Calculated properties

Within DFT-LDA, hcp Mg (space group P63/mmc, No. 194) (+0.75% axial strain in the [11-20] direction) is found to have a density of states within about 0.2 eV of the Fermi level of 0.412 states/eV per atom, an energy relative to the unstrained cell of -0.153 meV/atom and a uniaxial stress, positive in tension of 0.010 GPa. Within HSE, BaSrHfTiO6 (space group Pmm2, No. 25) is found to have a theoretical band gap of 4.09 eV. Within EAM (force field), CoCu2Al (space group R-3m) is found to have a shear modulus (Hill average) of 27.99 GPa, a Young's modulus (Hill average) of 75.63 GPa, an elastic constant C11 of 132.6 GPa, an elastic constant C12 of 63.34 GPa, an elastic constant C13 of 48.74 GPa and an elastic constant C33 of 177.8 GPa. Experiment gives unstrained TiPdGe (P-62m) a volume of 15.52 Å³/atom (293 K, diffraction). Within SevenNet-0 (machine-learned potential), TiPdGe (space group P-62m, No. 189) ((0001) plane strained biaxially by -1%) is found to have a volume of 15.9 Å³/atom. Within PBE+D3(BJ), InGaSeTe (space group R3m, No. 160) ((0001) plane strained biaxially by -1.2%) is found to have a lattice constant a of 4.011 Å, a lattice constant c of 25.06 Å, a density of 5.580 g/cm³, a mean distance to the nearest neighbour of 2.639 Å, a shortest distance from Ga to its first shell of neighbours of 2.617 Å and a longest distance from Ga to its first shell of neighbours of 2.662 Å. Within GGA-PBE, SnSi3O8 (space group Fmm2) (at 3 GPa) is found to have a longest distance from O to its first shell of neighbours of 1.635 Å and a change in volume of -3.174 %. HgZnSeTe (space group R3m, No. 160) was studied in r²SCAN+rVV10, where its formation energy equals -0.40 eV/atom. Pb3Ti2SnO9 (space group Cm, No. 8) (applied [001]–[010] shear of +4.5%) was studied in GGA-PBE (remark: doubtful), where its mean electron effective mass equals 1.20 m_e. Within SevenNet-0 (machine-learned potential), Sr2Mn2ZnBi3 (space group I4mm, No. 107) is found to have an elastic constant C44 of 12.60 GPa. Within SevenNet-l3i5+D3(BJ) (machine-learned potential), Na3LiCl3I (space group R3m) (+2% biaxial strain in the (0001) plane) is found to have a volume of 23.3 Å³/atom. Within GGA-PBEsol, Sn2PbSi (space group R3m, No. 160) (+1% axial strain in the [0001] direction) is found to have a volume of 32.5 Å³/atom. Mg2LaNi9 (space group R-3m, No. 166) ((0001) plane strained biaxially by -1%) was studied in optB88-vdW (remark: doubtful), where its net magnetic moment equals 0.12 μB/atom. As measured, Zr0.5Ti0.5O2 (alloy, Pbcn) has a Young's modulus of 161 GPa (impulse excitation on ceramics of several porosities). Within MACE-MPA-0 (machine-learned potential), ordered Zr0.5Ti0.5O2 (space group R-3m, No. 166) is found to have a shear modulus (Hill average) of 84.28 GPa, a Young's modulus (Hill average) of 226.0 GPa, an elastic constant C11 of 348.9 GPa, an elastic constant C12 of 161.0 GPa, an elastic constant C13 of 207.3 GPa and an elastic constant C33 of 282.9 GPa. W2Mo2S7Se (space group P3m1, No. 156) ((0001) plane strained biaxially by -0.5%) was studied in PBE+D3(BJ), where its theoretical band gap equals 0.75 eV. NiRu2Co (space group P-6m2) was studied in DFT-LDA, where its net magnetic moment equals 0.18 μB/atom. Within PET-MAD-S 1.6 (machine-learned potential), a sheet of TiSe2 (remark: without LO-TO splitting) is found to have a highest zone-center phonon frequency of 313 cm-1.